DFT results

1. PbSnO<sub>2</sub>S in P4/mmm: DFT-PBE formation enthalpy -0.8 eV atom⁻¹
2. WSnTe<sub>4</sub> in P3m1: SevenNet-0 (machine-learned potential) (remark: doubtful: it includes the strain energy of another functional's geometry) formation enthalpy -0.1 eV atom⁻¹
3. Sn<sub>2</sub>ZrHfO<sub>6</sub> in Pmm2: MACE-MPA-0 (machine-learned potential) formation enthalpy -2.6 eV atom⁻¹
4. Sc2F3Cl3 in P-6m2: DFT-PBEsol (remark: doubtful) formation enthalpy -2.5 eV atom⁻¹
5. Pd3Pt2NiGe3 in Pm: DFT-PBEsol formation enthalpy -0.5 eV atom⁻¹
6. Ni4MnAl3 in Im-3m: SevenNet-0 (machine-learned potential) formation enthalpy -0.5 eV atom⁻¹
7. LuS in P6<sub>3</sub>/mmc: PBE+D3(BJ) formation enthalpy -2.0 eV atom⁻¹; vs experimental value: LuS (Fm-3m): formation enthalpy = -416.6 kJ/mol, or -2.159 eV/atom (powder, 298 K, Knudsen effusion mass spectrometry with Gibbs-Duhem integration)
8. Er<sub>2</sub>CoAl<sub>3</sub> in P6<sub>3</sub>/mmc: DFT-PBE formation enthalpy -0.5 eV atom⁻¹
9. Cs<sub>4</sub>WSO<sub>6</sub> in P3: DFT (r2SCAN) (remark: doubtful: it includes the strain energy of another functional's geometry) formation enthalpy -1.9 eV atom⁻¹
10. Ti3Co3Ge2Si in P-6: DFT-PBE (remark: doubtful: it includes the strain energy of another functional's geometry) formation enthalpy -0.6 eV atom⁻¹
11. HfMoCo2Si2 in Pmn21: DFT-PBE formation enthalpy -0.7 eV atom⁻¹
12. Hg<sub>2</sub>WO<sub>4</sub> in I4/mmm: DFT-PBEsol (remark: doubtful: it includes the strain energy of another functional's geometry) formation enthalpy -1.1 eV atom⁻¹; vs experimental value: Hg2WO4 (phase not stated): formation enthalpy = -958 kJ/mol, or -1.42 eV/atom (298 K)